At the LDA level, ZnPtPd2 in P4/mmm shows a calculated energy band gap of 0.00 eV.

At the HSE level, BaAuO2 in C2/m shows a calculated energy band gap of 2.68 eV.

According to evGW0@r²SCAN, AgPO3 in C2/m (on the lattice of AgAsO3) has a calculated energy band gap of 2.42 eV.

According to B3LYP, CaMgSe2 in P4/mmm (-1% biaxial strain in the (100) plane) has a calculated energy band gap of 2.49 eV.

Experimentally, unstrained NbAs (I41md) has a band gap of 0 eV (metallic, no gap). At the GGA-PBEsol level, NbAs in I4_1md (+1% biaxial strain in the (110) plane) shows a calculated energy band gap of 0.00 eV.

According to DD-r²SCANH, MgZn3Se2Te2 in Amm2 has a calculated energy band gap of 2.44 eV.

According to HSE, MoNi5 in Cmmm (at 2 GPa) has a calculated energy band gap of 0.00 eV.

At the r²SCAN level, Ag2SiTe3 in Cmc2_1 shows a calculated energy band gap of 0.82 eV.

At the GGA-PBEsol level, Li6OTe2 in P-3m1 shows a calculated energy band gap of 1.53 eV.

According to HSE, TaFeNiGa in I-4m2 has a calculated energy band gap of 0.00 eV.

According to PBEsol+DMFT, NbRuO4 in Cmmm has a calculated energy band gap of 0.00 eV.

At the WC level, Pd8CuAu in Cmmm shows a calculated energy band gap of 0.00 eV.

According to HISS, Ga2AlAsN2 in P3m1 has a calculated energy band gap of 0.00 eV.

According to HSE, SnSeS4 in P2/m (at 2 GPa) has a calculated energy band gap of 1.52 eV.

At the r²SCAN0 level, K3NbSeTe3 in R3m shows a calculated energy band gap of 2.59 eV.

At the B1WC level, Sc3InAlN5 in R3m shows a calculated energy band gap of 1.97 eV.

At the HSE level, Ti8Mo2NiPd in I4/mmm shows a calculated energy band gap of 0.00 eV.

At the r²SCANh level, InCu2PSe4 in I-42m shows a calculated energy band gap of 0.73 eV.

At the r²SCAN level, BaCaCu in P4/nmm shows a calculated energy band gap of 0.00 eV.

According to GAM, Ti5W in P4/mmm has a calculated energy band gap of 0.00 eV.

According to HSE, Ta3C2P in P6_3/mmc has a calculated energy band gap of 0.00 eV.

At the HSE level, Zn4O3S in I-42m (at 12 GPa) shows a calculated energy band gap of 2.54 eV.

In the lab, unstrained MgSc2Se4 (Fd-3m) shows a band gap of 2.3 eV (powder, optical absorption). At the DD-r²SCANH level, MgSc2Se4 in I-42m (on the lattice of MgAl2Se4) shows a calculated energy band gap of 3.37 eV.

At the LDA level, Au2CrO2 in P-3m1 (+1% biaxial strain in the (0001) plane) shows a calculated energy band gap of 0.00 eV.

At the GGA-PBEsol level, SrLaAg2Sb2 in P-3m1 shows a calculated energy band gap of 0.00 eV.

At the BEEF-vdW level, Ti4C2GeSn in P-6m2 shows a calculated energy band gap of 0.00 eV.

At the TASK level, RbMgTlF4 in I4mm shows a calculated energy band gap of 6.30 eV.

At the HSE level, TaZrMo2P4 in Pmm2 shows a calculated energy band gap of 0.00 eV.

According to HSE, Ir4Ni in Immm has a calculated energy band gap of 0.00 eV.

According to GGA-PBEsol, Ag2HgBr2I2 in P1 (-0.75% biaxial strain in the (010) plane) has a calculated energy band gap of 1.06 eV.

When PtTe2 (layered 1T, P-3m1) is measured, the band gap is 0.5 eV (monolayer, scanning tunneling spectroscopy). According to HSE12, PtTe2 in Pa-3 has a calculated energy band gap of 0.00 eV.

According to AM05, Sc2AgP2O in C2/m has a calculated energy band gap of 0.00 eV.